Calculated properties

formula; space group; case; functional; volume per atom [Å3/atom]; lab value
BaCd(SeO3)2; Pnma; -; r2SCAN meta-GGA; 16.2; volume = 16.10 Å³/atom (273 K, diffraction)
Rh5Si3; Pbam; -; r2SCAN meta-GGA; 13.2; -
Ga8O5(BO4)(BO3)3; Cm; -; r2SCAN meta-GGA; 11.3; -
BaIn2Te2Se2; Cccm; -; r2SCAN meta-GGA; 35.8; -
potassium uranate; I4/mmm; -; HSE06 hybrid DFT; 17.8; volume = 17.62 Å³/atom (diffraction)
Ba2SrUO6; P2_1/c; -; r2SCAN meta-GGA; 17.4; -
CuRhTe4; P2/m; -; r²SCAN+rVV10; 24.9; -
La5Mo2O12; C2/m; -; r²SCAN+rVV10; 15.2; -
RuPt8Ga7Sn8; F-43m; -; GGA-PBEsol; 19.7; -
Ba3Ge2B6O16; P-1; -; r2SCAN meta-GGA; 11.9; volume = 11.74 Å³/atom (293 K, diffraction)
Ag2Ti6O13; C2/m; no spin; r2SCAN meta-GGA; 12.1; -
InMo3Se3; P6_3/m; -; r²SCAN+rVV10; 21.9; -
CaBeO2; P3_121; -; r2SCAN meta-GGA; 10.5; -
CoZr15O32; P1; -; r2SCAN meta-GGA; 11.2; -
V4Ga2N; I4_1/amd; -; r2SCAN meta-GGA; 12.7; -
Hf2BN; Cmcm; -; r²SCAN+rVV10; 12.2; -